[r²SCAN+rVV10 and r²SCAN] MgSrBaP₂ (space group Cmc2₁, #36): centre wavenumber of the strongest Raman band = 108 1/cm, integrated intensity of the strongest Raman line as a percentage of the total = 21, scattering efficiency of the strongest Raman line = 490 ×10⁻⁹ per cm per sr, Raman scattering efficiency integrated over the whole spectrum = 2400 ×10⁻⁹ per cm per sr, mean ε∞ = 7.36
[r²SCAN+rVV10 and r²SCAN] β-tellurium dioxide (space group Pbca, #61): centre wavenumber of the strongest Raman band = 677 1/cm, integrated intensity of the strongest Raman line as a percentage of the total = 32, scattering efficiency of the strongest Raman line = 950 ×10⁻⁹ per cm per sr, Raman scattering efficiency integrated over the whole spectrum = 3000 ×10⁻⁹ per cm per sr, mean ε∞ = 4.54 [experimental value: TeO2 (alpha, tetragonal paratellurite, P41212): electronic permittivity = 5.38 (single crystal, along c, 300 K, FT-IR reflectance)]
[r2SCAN] half-Heusler SnIrNb: centre wavenumber of the strongest Raman band = 189 1/cm, integrated intensity of the strongest Raman line as a percentage of the total = 70, scattering efficiency of the strongest Raman line = 9500 ×10⁻⁹ per cm per sr, Raman scattering efficiency integrated over the whole spectrum = 13000 ×10⁻⁹ per cm per sr, mean ε∞ = 19.63
[r²SCAN+rVV10 and r²SCAN] beta-cuprous aluminum tetrachloride: centre wavenumber of the strongest Raman band = 347 1/cm, integrated intensity of the strongest Raman line as a percentage of the total = 30, scattering efficiency of the strongest Raman line = 120 ×10⁻⁹ per cm per sr, Raman scattering efficiency integrated over the whole spectrum = 390 ×10⁻⁹ per cm per sr, mean ε∞ = 3.01
[r2SCAN] half-Heusler SnPtHf: centre wavenumber of the strongest Raman band = 153 1/cm, integrated intensity of the strongest Raman line as a percentage of the total = 94, scattering efficiency of the strongest Raman line = 5500 ×10⁻⁹ per cm per sr, Raman scattering efficiency integrated over the whole spectrum = 5800 ×10⁻⁹ per cm per sr, mean ε∞ = 14.71
[r2SCAN] ordered ZnSe₀.₅S₀.₅ (space group R3m, #160): centre wavenumber of the strongest Raman band = 188 1/cm, integrated intensity of the strongest Raman line as a percentage of the total = 57, scattering efficiency of the strongest Raman line = 43 ×10⁻⁹ per cm per sr, Raman scattering efficiency integrated over the whole spectrum = 75 ×10⁻⁹ per cm per sr, mean ε∞ = 5.91
[r2SCAN] Au₅Sr (space group P6/mmm, #191): centre wavenumber of the strongest Raman band = 73 1/cm
[r2SCAN] Sm₃Si₆N₁₁ (space group P4bm, #100): centre wavenumber of the strongest Raman band = 185 1/cm, integrated intensity of the strongest Raman line as a percentage of the total = 17, scattering efficiency of the strongest Raman line = 79 ×10⁻⁹ per cm per sr, Raman scattering efficiency integrated over the whole spectrum = 460 ×10⁻⁹ per cm per sr, mean ε∞ = 4.99
[r2SCAN] ZnMgSi₂P₄ (space group I-4, #82): centre wavenumber of the strongest Raman band = 195 1/cm, integrated intensity of the strongest Raman line as a percentage of the total = 38, scattering efficiency of the strongest Raman line = 520 ×10⁻⁹ per cm per sr, Raman scattering efficiency integrated over the whole spectrum = 1400 ×10⁻⁹ per cm per sr, mean ε∞ = 8.62
[r2SCAN] orthorhombic strontium stannate (space group Pnma, #62): centre wavenumber of the strongest Raman band = 234 1/cm, integrated intensity of the strongest Raman line as a percentage of the total = 32, scattering efficiency of the strongest Raman line = 43 ×10⁻⁹ per cm per sr, Raman scattering efficiency integrated over the whole spectrum = 140 ×10⁻⁹ per cm per sr, mean ε∞ = 3.98
[r²SCAN+rVV10 and r²SCAN] Al₂Se₂S (space group Imm2, #44): centre wavenumber of the strongest Raman band = 141 1/cm, integrated intensity of the strongest Raman line as a percentage of the total = 40, scattering efficiency of the strongest Raman line = 690 ×10⁻⁹ per cm per sr, Raman scattering efficiency integrated over the whole spectrum = 1700 ×10⁻⁹ per cm per sr, mean ε∞ = 5.08
[r2SCAN] Pb₂BaBrF₅ (space group P4/nmm, #129): centre wavenumber of the strongest Raman band = 354 1/cm, integrated intensity of the strongest Raman line as a percentage of the total = 28, scattering efficiency of the strongest Raman line = 72 ×10⁻⁹ per cm per sr, Raman scattering efficiency integrated over the whole spectrum = 260 ×10⁻⁹ per cm per sr, mean ε∞ = 3.53
[r2SCAN] ferroelectric LiTaO3 (space group R3c): centre wavenumber of the strongest Raman band = 597 1/cm, integrated intensity of the strongest Raman line as a percentage of the total = 22, scattering efficiency of the strongest Raman line = 490 ×10⁻⁹ per cm per sr, Raman scattering efficiency integrated over the whole spectrum = 2200 ×10⁻⁹ per cm per sr, mean ε∞ = 4.63 [experimental value: electronic permittivity = 4.497 (single crystal, in the basal plane, 300 K, polarized infrared reflectivity)]
[r²SCAN+rVV10 and r²SCAN] AlAgP₂S₆ (space group C2, #5): centre wavenumber of the strongest Raman band = 377 1/cm, integrated intensity of the strongest Raman line as a percentage of the total = 50, scattering efficiency of the strongest Raman line = 3200 ×10⁻⁹ per cm per sr, Raman scattering efficiency integrated over the whole spectrum = 6500 ×10⁻⁹ per cm per sr, mean ε∞ = 6.07
[r²SCAN+rVV10 and r²SCAN] Cd4Te3Se (space group Pmm2): centre wavenumber of the strongest Raman band = 96 1/cm, integrated intensity of the strongest Raman line as a percentage of the total = 20, scattering efficiency of the strongest Raman line = 140 ×10⁻⁹ per cm per sr, Raman scattering efficiency integrated over the whole spectrum = 690 ×10⁻⁹ per cm per sr, mean ε∞ = 7.32
[r²SCAN+rVV10 and r²SCAN] Tl₂SiS₃ (space group P-1, #2): centre wavenumber of the strongest Raman band = 404 1/cm, integrated intensity of the strongest Raman line as a percentage of the total = 28, scattering efficiency of the strongest Raman line = 1200 ×10⁻⁹ per cm per sr, Raman scattering efficiency integrated over the whole spectrum = 4300 ×10⁻⁹ per cm per sr, mean ε∞ = 6.28
[r2SCAN] BeMgS₂ (space group I-42d, #122): centre wavenumber of the strongest Raman band = 301 1/cm, integrated intensity of the strongest Raman line as a percentage of the total = 53, scattering efficiency of the strongest Raman line = 71 ×10⁻⁹ per cm per sr, Raman scattering efficiency integrated over the whole spectrum = 130 ×10⁻⁹ per cm per sr, mean ε∞ = 4.36
[r2SCAN] Zn3WN4 (space group I-42m): centre wavenumber of the strongest Raman band = 888 1/cm, integrated intensity of the strongest Raman line as a percentage of the total = 79, scattering efficiency of the strongest Raman line = 1600 ×10⁻⁹ per cm per sr, Raman scattering efficiency integrated over the whole spectrum = 2000 ×10⁻⁹ per cm per sr, mean ε∞ = 6.46
[r2SCAN] LaSb₅O₁₂ (space group R-3m, #166): centre wavenumber of the strongest Raman band = 189 1/cm, integrated intensity of the strongest Raman line as a percentage of the total = 33, scattering efficiency of the strongest Raman line = 290 ×10⁻⁹ per cm per sr, Raman scattering efficiency integrated over the whole spectrum = 870 ×10⁻⁹ per cm per sr, mean ε∞ = 4.09
[r²SCAN+rVV10 and r²SCAN] MgCa₂As₂ (space group Cmc2₁, #36): centre wavenumber of the strongest Raman band = 158 1/cm, integrated intensity of the strongest Raman line as a percentage of the total = 16, scattering efficiency of the strongest Raman line = 290 ×10⁻⁹ per cm per sr, Raman scattering efficiency integrated over the whole spectrum = 1800 ×10⁻⁹ per cm per sr, mean ε∞ = 7.78
[r2SCAN] YKSiS₄ (space group P2₁, #4): centre wavenumber of the strongest Raman band = 408 1/cm, integrated intensity of the strongest Raman line as a percentage of the total = 37, scattering efficiency of the strongest Raman line = 310 ×10⁻⁹ per cm per sr, Raman scattering efficiency integrated over the whole spectrum = 840 ×10⁻⁹ per cm per sr, mean ε∞ = 4.24
[r2SCAN] ThRb₂F₆ (space group P-62m, #189): centre wavenumber of the strongest Raman band = 442 1/cm, integrated intensity of the strongest Raman line as a percentage of the total = 31, scattering efficiency of the strongest Raman line = 15 ×10⁻⁹ per cm per sr, Raman scattering efficiency integrated over the whole spectrum = 49 ×10⁻⁹ per cm per sr, mean ε∞ = 2.29
[r2SCAN] Li4Al3Ge3O12Br (space group P-43n): centre wavenumber of the strongest Raman band = 535 1/cm, integrated intensity of the strongest Raman line as a percentage of the total = 54, scattering efficiency of the strongest Raman line = 69 ×10⁻⁹ per cm per sr, Raman scattering efficiency integrated over the whole spectrum = 130 ×10⁻⁹ per cm per sr, mean ε∞ = 2.56
[r2SCAN] GaScZnO₄ (space group R3m, #160): centre wavenumber of the strongest Raman band = 407 1/cm, integrated intensity of the strongest Raman line as a percentage of the total = 62, scattering efficiency of the strongest Raman line = 66 ×10⁻⁹ per cm per sr, Raman scattering efficiency integrated over the whole spectrum = 110 ×10⁻⁹ per cm per sr, mean ε∞ = 4.04
[r2SCAN] AlVO₄ (aluminum vanadate) (space group C2/m, #12): centre wavenumber of the strongest Raman band = 981 1/cm, integrated intensity of the strongest Raman line as a percentage of the total = 23, scattering efficiency of the strongest Raman line = 1200 ×10⁻⁹ per cm per sr, Raman scattering efficiency integrated over the whole spectrum = 5400 ×10⁻⁹ per cm per sr, mean ε∞ = 4.71
[r2SCAN] alpha-magnesium orthogermanate: centre wavenumber of the strongest Raman band = 756 1/cm, integrated intensity of the strongest Raman line as a percentage of the total = 62, scattering efficiency of the strongest Raman line = 130 ×10⁻⁹ per cm per sr, Raman scattering efficiency integrated over the whole spectrum = 200 ×10⁻⁹ per cm per sr, mean ε∞ = 3.00
[r2SCAN] PbBAsO₅ (space group P3₁, #144): centre wavenumber of the strongest Raman band = 849 1/cm, integrated intensity of the strongest Raman line as a percentage of the total = 29, scattering efficiency of the strongest Raman line = 220 ×10⁻⁹ per cm per sr, Raman scattering efficiency integrated over the whole spectrum = 750 ×10⁻⁹ per cm per sr, mean ε∞ = 3.70
[r2SCAN] BiGeF₅ (space group P1, #1): centre wavenumber of the strongest Raman band = 57 1/cm, integrated intensity of the strongest Raman line as a percentage of the total = 8, scattering efficiency of the strongest Raman line = 30 ×10⁻⁹ per cm per sr, Raman scattering efficiency integrated over the whole spectrum = 380 ×10⁻⁹ per cm per sr, mean ε∞ = 2.93
[r²SCAN+rVV10 and r²SCAN] MgCaSrP₂ (space group Cmc2₁, #36): centre wavenumber of the strongest Raman band = 185 1/cm, integrated intensity of the strongest Raman line as a percentage of the total = 15, scattering efficiency of the strongest Raman line = 190 ×10⁻⁹ per cm per sr, Raman scattering efficiency integrated over the whole spectrum = 1300 ×10⁻⁹ per cm per sr, mean ε∞ = 7.09
[r2SCAN] CaAl₂O₄ (monocalcium aluminate) (space group P2₁/m, #11): centre wavenumber of the strongest Raman band = 450 1/cm, integrated intensity of the strongest Raman line as a percentage of the total = 16, scattering efficiency of the strongest Raman line = 8.9 ×10⁻⁹ per cm per sr, Raman scattering efficiency integrated over the whole spectrum = 56 ×10⁻⁹ per cm per sr, mean ε∞ = 3.08
[r²SCAN+rVV10 and r²SCAN] BiInSe3 (space group R3m): centre wavenumber of the strongest Raman band = 80 1/cm, integrated intensity of the strongest Raman line as a percentage of the total = 43, scattering efficiency of the strongest Raman line = 23000 ×10⁻⁹ per cm per sr, Raman scattering efficiency integrated over the whole spectrum = 53000 ×10⁻⁹ per cm per sr, mean ε∞ = 12.02
[r²SCAN+rVV10 and r²SCAN] Ag₂SiSe₃ (space group Cc, #9): centre wavenumber of the strongest Raman band = 214 1/cm, integrated intensity of the strongest Raman line as a percentage of the total = 20, scattering efficiency of the strongest Raman line = 1600 ×10⁻⁹ per cm per sr, Raman scattering efficiency integrated over the whole spectrum = 7700 ×10⁻⁹ per cm per sr, mean ε∞ = 7.69